{"formula": "In6PSb5", "sg": "C222", "case": "+2.25% shear strain between [100] and [010]", "xc": "PET-MAD-S 1.6+D3(BJ) (machine-learned potential)", "lowest optical phonon at the zone centre (negative if imaginary) [cm⁻¹]": 41.01}
{"formula": "Na2CdPb intermetallic", "sg": "F-43m", "lab value": "volume 25.22 Å³/atom (diffraction)", "xc": "GGA-PBEsol", "volume [Å³ per atom]": 25}